MgZnCl$_4$ (P$\bar{4}$m2), uniaxial strain ε = -1% along [110] | r²SCAN+D3(BJ) | lattice parameter a 3.751 Å | c lattice constant 10.45 Å | mass per unit volume 2.614 g/cm³ | mean NN distance 2.306 Å | smallest first-neighbour distance of zinc 2.283 Å | largest Zn–ligand distance in the first coordination shell 2.283 Å
W$_2$S$_3$Se (P3m1) | PBE+D3(BJ) | lattice parameter a 3.183 Å | c lattice constant 12.28 Å | mass per unit volume 8.366 g/cm³ | mean NN distance 2.430 Å
B11 TiCu | r2SCAN | lattice parameter a 3.105 Å | c lattice constant 5.871 Å | mass per unit volume 6.538 g/cm³ | mean NN distance 2.583 Å | smallest first-neighbour distance of titanium 2.627 Å | largest Ti–ligand distance in the first coordination shell 3.153 Å; vs experiment: a = 3.11 Å (TiCu type (B11), Ti-rich side); TiCu (amorphous): density = 6.25 g/cm³
IrAgCd$_4$Al$_2$ (R3m), at 5 GPa | PBEsol | lattice parameter a 4.329 Å | c lattice constant 26.90 Å | mass per unit volume 9.173 g/cm³ | mean NN distance 2.649 Å | smallest first-neighbour distance of silver 2.778 Å | largest Ag–ligand distance in the first coordination shell 2.915 Å
Fe3CoB2 (Fmm2), +2.4% uniaxial strain along [010] | PBE | lattice parameter a 4.185 Å | unit-cell edge length b 7.255 Å | c lattice constant 7.110 Å | mass per unit volume 7.633 g/cm³ | mean NN distance 2.140 Å | smallest first-neighbour distance of cobalt 2.171 Å
SnSi7 (R3m) | PBE | lattice parameter a 3.965 Å | c lattice constant 39.02 Å | mass per unit volume 2.956 g/cm³ | mean NN distance 2.389 Å | smallest first-neighbour distance of silicon 2.351 Å | largest Si–ligand distance in the first coordination shell 2.615 Å
MoAg (Cmmm), -1% biaxial strain in the (100) plane | PBE (remark: doubtful) | lattice parameter a 3.525 Å | unit-cell edge length b 3.998 Å | c lattice constant 4.652 Å | largest Ag–ligand distance in the first coordination shell 3.067 Å | perpendicular strain ε$_⊥$ along the (100) normal 1.731 %
ScIn2GaO6 (R3), +1.5% biaxial strain in the (0001) plane | PBEsol | lattice parameter a 5.427 Å | c lattice constant 13.97 Å | mass per unit volume 6.156 g/cm³ | mean NN distance 2.058 Å | smallest first-neighbour distance of scandium 2.097 Å | largest Sc–ligand distance in the first coordination shell 2.181 Å
PrFeIrSi$_2$ (P4/nmm) | PBE | lattice parameter a 4.127 Å | c lattice constant 9.783 Å
Hf$_3$ZrC$_2$N$_2$ (I4/mmm), -0.75% equibiaxial strain in (001) | r2SCAN | lattice parameter a 4.559 Å | c lattice constant 9.205 Å | mass per unit volume 11.78 g/cm³ | mean NN distance 2.278 Å | smallest first-neighbour distance of carbon 2.277 Å | largest C–ligand distance in the first coordination shell 2.326 Å
CdZn$_4$S$_5$ (R3m) | r2SCAN | lattice parameter a 3.865 Å | c lattice constant 47.90 Å | mass per unit volume 4.296 g/cm³ | mean NN distance 2.348 Å
MgZnSn$_2$O$_6$ (Pm), uniaxial strain ε = +0.5% along [010] | PBEsol | lattice parameter a 7.032 Å | unit-cell edge length b 3.434 Å | c lattice constant 9.796 Å | mass per unit volume 5.947 g/cm³ | mean NN distance 2.035 Å | smallest first-neighbour distance of oxygen 2.007 Å
BiFeO3 (R3c), spins ferromagnetic | PBEsol | lattice parameter a 5.454 Å | c lattice constant 13.38 Å | mass per unit volume 9.043 g/cm³ | mean NN distance 2.027 Å; vs experiment: BiFeO3 (R3c): density = 8.31 g/cm³ (polycrystal, pycnometer); BiFeO3 (R3c): a = 5.575, c = 13.865 Å (polycrystal, 300 K, time-of-flight neutron diffraction)
MgZnTe$_2$ (P3m1) | PBEsol | lattice parameter a 4.400 Å | c lattice constant 7.302 Å | mass per unit volume 4.677 g/cm³ | mean NN distance 2.672 Å | smallest first-neighbour distance of zinc 2.635 Å | largest Zn–ligand distance in the first coordination shell 2.674 Å
Hf$_3$ZrN$_2$ (Cc) | PBE | lattice parameter a 6.509 Å | unit-cell edge length b 10.98 Å | c lattice constant 6.175 Å | mass per unit volume 11.60 g/cm³ | mean NN distance 2.242 Å | conventional unit cell angle β 121.8 deg
CdZnP$_2$S$_6$ (C2) | PBE+D3(BJ) | lattice parameter a 6.058 Å | unit-cell edge length b 10.49 Å | c lattice constant 6.724 Å | mass per unit volume 3.514 g/cm³ | mean NN distance 2.154 Å | conventional unit cell angle β 107.2 deg
Cd4Se3Te (P3m1), +2.4% biaxial strain in the (0001) plane | PBE | lattice parameter a 4.568 Å | c lattice constant 14.29 Å | mass per unit volume 5.237 g/cm³ | mean NN distance 2.719 Å | smallest first-neighbour distance of selenium 2.692 Å | largest Se–ligand distance in the first coordination shell 2.747 Å
BeAl (P$\bar{6}$m2), at 16 GPa | LDA | lattice parameter a 2.571 Å | c lattice constant 3.779 Å | mass per unit volume 2.763 g/cm³ | mean NN distance 2.403 Å | smallest first-neighbour distance of beryllium 2.403 Å | largest Be–ligand distance in the first coordination shell 2.571 Å
NaEuZn$_2$ (P4/mmm), at 1.5 GPa | PBE | lattice parameter a 3.613 Å | c lattice constant 7.206 Å | mass per unit volume 5.398 g/cm³ | mean NN distance 3.112 Å | smallest first-neighbour distance of zinc 3.099 Å | largest Zn–ligand distance in the first coordination shell 3.154 Å
thortveitite-type Cd$_2$V$_2$O$_7$ | PBE+U | lattice parameter a 7.148 Å | unit-cell edge length b 9.235 Å | c lattice constant 5.101 Å | conventional unit cell angle β 103.5 deg; vs experiment: a = 7.088, b = 9.091, c = 4.963 Å (on the paper's own axes)
Li$_6$CoMnN$_4$ (I222), +0.75% equibiaxial strain in (001) | PBEsol (remark: doubtful) | lattice parameter a 4.666 Å | unit-cell edge length b 4.787 Å | c lattice constant 9.376 Å | mass per unit volume 3.355 g/cm³ | mean NN distance 1.965 Å | smallest first-neighbour distance of lithium 2.023 Å
Co₁₂DyB₆ (R3̄m, #166) | PBE | lattice parameter a 9.378 Å | c lattice constant 7.395 Å; vs experiment: a = 9.455 Å (SrNi12B6 type, 298 K)
MgLaScO$_4$ (I4mm) | PBEsol | lattice parameter a 3.804 Å | c lattice constant 11.71 Å | mass per unit volume 5.332 g/cm³ | mean NN distance 1.974 Å
ilmenite-type MgGeO$_3$, uniaxial strain ε = -0.75% along [11$\bar{2}$0] | LDA | lattice parameter a 4.920 Å | c lattice constant 13.62 Å | mass per unit volume 5.082 g/cm³ | mean NN distance 1.883 Å | smallest first-neighbour distance of germanium 1.851 Å | largest Ge–ligand distance in the first coordination shell 1.948 Å; vs experiment: unstrained MgGeO3 (ilmenite, R-3): a = 4.936, c = 13.76 Å, density = 4.97 g/cm³